Computed values

| Crystal | Symmetry | System | Method | Remark | Result | expt. |
|---|---|---|---|---|---|---|
| As₂S₃Y₄ | P6̄m2 | - | r2SCAN | - | G_VRH 32.98 GPa; VRH Young's modulus 85.42 GPa; C11 121.9 GPa; C12 58.50 GPa; C13 33.52 GPa; C33 130.9 GPa | - |
| L12 NbZn3 | Pm-3m | - | SCAN | - | D(E) averaged from about 0.2 eV below to about 0.2 eV above EF 0.319 states/eV per atom; avg. Fermi velocity vF 5.820 10⁵ m/s | - |
| GeO₂ | R32 | - | LDA | - | calculated band gap 3.04 eV | GeO2 (rutile, P42/mnm): band gap 4.68 eV |
| Hf₂S₆Ti | - | 2D sheet, biaxial in-plane strain ε = -0.75% | PET-OMat-S (machine-learned potential) | - | total energy per atom referenced to zero strain 1.253 meV atom⁻¹; mean in-plane 2D stress (positive = tensile) -0.739 N/m | - |
| Co₃Fe₂MnNi₆ | Pmm2 | - | MACE-MPA-0 (machine-learned potential) | - | G_VRH 94.78 GPa; VRH Young's modulus 242.6 GPa; isotropic Poisson ratio (VRH) 0.280; polycrystalline longitudinal elastic wave velocity vl 6.025 km/s; S-wave velocity of the polycrystalline material 3.330 km/s; Debye temperature from elastic constants 492.8 K | - |
| anatase TiO2 | I41/amd | +2.4% biaxial strain in the (001) plane, other dimensions held | PBEsol | - | calculated smallest direct gap 2.293 eV | unstrained TiO2 (anatase, I41/amd): smallest direct gap 3.98 eV (experiment quoted from earlier work) |
| GeSe | - | 2D sheet | PET-OMat-S (machine-learned potential) | - | lowest optical phonon frequency at Γ (imaginary shown as negative) 69.12 cm⁻¹ | - |
| hexagonal-diamond Ge | P63/mmc | -2.4% biaxial strain in the (0001) plane | PBEsol | without LO-TO splitting | highest phonon wavenumber at q = 0 (without LO–TO splitting) 301 cm⁻¹ | unstrained Ge (4-layer polytype, P63/mmc): highest zone-centre phonon 299 cm⁻¹ (powder, Raman) |
| Sn3SiO8 | R-3 | +1% uniaxial strain along [11-20] | PBE | - | total energy per atom referenced to zero strain 0.875 meV atom⁻¹; uniaxial stress (tension positive) 2.884 GPa | - |
| TiS | P63mc | - | BLYP | doubtful: it includes the strain energy of another functional's geometry | enthalpy of formation -1.00 eV per atom | TiS (P63/mmc): formation enthalpy -269.8 kJ/mol (thermochemical tables of Kubaschewski et al.) |
| Mn4Hg3Pd | Im-3m | - | AM05 | - | total magnetic moment per atom 0.00 μB per atom | - |
| P2TaNbO8 | I-4m2 | - | PBE | - | D(E) averaged from about 0.4 eV below to about 0.4 eV above EF 0.616 states/eV per atom | - |
| theophrastite (H₂NiO₂) | - | - | vdW-DF-C09 | - | cell volume per atom 7.2 A^3/atom | volume 7.80 Å³/atom (293 K, diffraction) |
| Al₂GaInSb₄ | Cm | - | SCAN | - | mh* (harmonic average over directions) 0.105 mₑ | - |
| Ba₂NiO₆Se | Fm3̄m | - | r2SCAN | - | total magnetic moment per atom 0.00 μB per atom | - |
| BaO₆SrTi₂ | P4/mmm | (100) plane strained biaxially by -1.2% | revPBE | - | CBM effective mass 0.59 mₑ | - |
| CdO₂Zn | P3m1 | (0001) plane strained biaxially by -1.5% | revPBE | - | total energy per atom referenced to zero strain 2.424 meV atom⁻¹; average in-plane normal stress (+ tensile, − compressive) -1.967 GPa | - |
| Au₅Co₃ | P4mm | - | r2SCAN | doubtful: it includes the strain energy of another functional's geometry | enthalpy of formation 0.10 eV per atom | - |
| BiCu₃S₃ | R3̄ | (0001) plane strained biaxially by -1.6% | PBEsol | - | total energy per atom referenced to zero strain 3.988 meV atom⁻¹; average in-plane normal stress (+ tensile, − compressive) -2.154 GPa | - |
| SrNb2C2 | P2/m | -1% biaxial strain in the (001) plane | PET-OMat-S (machine-learned potential) | - | total energy per atom referenced to zero strain 2.197 meV atom⁻¹; average in-plane normal stress (+ tensile, − compressive) -2.040 GPa | - |
| AlAs₂In₂Sb | P3m1 | at a pressure of 1 GPa | PBEsol | - | lowest optical phonon frequency at Γ (imaginary shown as negative) 31.07 cm⁻¹ | - |
| Hf3Si3As8 | C2 | - | PET-OMat-S+D3(BJ) (machine-learned potential) | - | B0 67 GPa | - |
| GaInTe₂ | - | 2D sheet | PBE+D3 | doubtful | electron affinity (EA) 4.14 eV | - |
| GeO₃Ti | I4/m | at a pressure of 0.5 GPa | RPBE | - | calculated band gap 1.81 eV | - |